HSE06 hybrid DFT gives monoclinic AlRhTe4 [P2/m] a calculated bandgap energy of 0.00 eV. r2SCAN meta-GGA predicts that orthorhombic Zr3TaN4 [Cmmm] has a calculated bandgap energy of 0.00 eV. HSE06 hybrid DFT predicts that tetragonal CdZnSn2N4 [I-4] has a calculated bandgap energy of 0.90 eV. G0W0 with spin-orbit coupling gives wurtzite BeSe a calculated bandgap energy of 4.70 eV. As measured, BeSe (F-43m) has a band gap of 4.0 eV. G0W0 with spin-orbit coupling gives double perovskite La2MgZrO6 a calculated bandgap energy of 7.14 eV. DD-r2SCANH with spin-orbit coupling gives monoclinic NaMgAuSnO4 [P2_1/c] a calculated bandgap energy of 2.27 eV. r2SCAN+rVV10 gives orthorhombic TaMo2Te5I [Pmmn] a calculated bandgap energy of 0.82 eV. r2SCAN+rVV10 gives cubic Ga17As15 [I-43m] a calculated bandgap energy of 0.00 eV. PBE0 gives CaZn(CO3)2 [P-4n2] a calculated bandgap energy of 6.49 eV. HSE06 hybrid DFT gives Zr2VW2ReO16 [P-1] a calculated bandgap energy of 2.28 eV. DD-r2SCANH with spin-orbit coupling predicts that tetragonal ZnBeTe2 [I-42d] has a calculated bandgap energy of 2.74 eV. r2SCAN meta-GGA gives hexagonal MgRuSi [P-62m] a calculated bandgap energy of 0.00 eV. r2SCAN meta-GGA gives orthorhombic Cr3B2 [Cmmm] a calculated bandgap energy of 0.00 eV. In experiments on Cr3B2 (phase not stated), the band gap is 0 eV (metallic, no gap). HSE06 hybrid DFT gives monoclinic Sr2WO4(O2) [P2_1/c] a calculated bandgap energy of 4.59 eV. r2SCAN0 gives triclinic AgAl7F24 [P-1] a calculated bandgap energy of 4.65 eV. r2SCAN+rVV10 predicts that tetragonal Rb4Mg3Cl10 [I4/mmm] has a calculated bandgap energy of 5.38 eV. HSE06 hybrid DFT predicts that monoclinic (NH4)3Zn5In2F15 [C2] has a calculated bandgap energy of 4.35 eV. HSE06 hybrid DFT predicts that hexagonal SrGaSbO [P6_3mc] has a calculated bandgap energy of 1.68 eV. HSE06 hybrid DFT predicts that half-Heusler ZrRuTe has a calculated bandgap energy of 1.75 eV. HSE06 hybrid DFT gives orthorhombic Ag3AsS4 [Pmn2_1] a calculated bandgap energy of 1.57 eV. r2SCAN+rVV10 predicts that hexagonal Ba(O2)2 [P6_3/mmc] has a calculated bandgap energy of 0.00 eV. r2SCAN meta-GGA predicts that hexagonal Pd3Pt3BeTe2 [P-62m] has a calculated bandgap energy of 0.00 eV. r2SCAN meta-GGA predicts that NaAlS2 [I-42d] has a calculated bandgap energy of 4.36 eV. r2SCANh gives orthorhombic WP2 a calculated bandgap energy of 0.00 eV. Experimentally, it has a band gap of 0 eV (a metal, no gap). HSE06 hybrid DFT predicts that LaRhO3 [Pnma] has a calculated bandgap energy of 2.13 eV. As measured, it has a band gap of 1.35 eV. r2SCAN meta-GGA gives orthorhombic MgCdZn2Te2Se2 [P2_12_12] a calculated bandgap energy of 1.55 eV. r2SCAN+U predicts that triclinic Rb12U5IBr36 [P-1] has a calculated bandgap energy of 0.72 eV. r2SCAN meta-GGA gives triclinic Ni3Pt5 [P-1] a calculated bandgap energy of 0.00 eV. r2SCAN meta-GGA gives MnCo [Pm-3m] a calculated bandgap energy of 0.00 eV. HSE06 hybrid DFT gives tetragonal VO(AsO4) [P4_2/mbc] a calculated bandgap energy of 3.88 eV. HSE06 hybrid DFT gives Mg3Zn7F20 [P2/m] a calculated bandgap energy of 6.41 eV. r2SCANh predicts that cubic MgMnFeH6 [F-43m] has a calculated bandgap energy of 3.10 eV.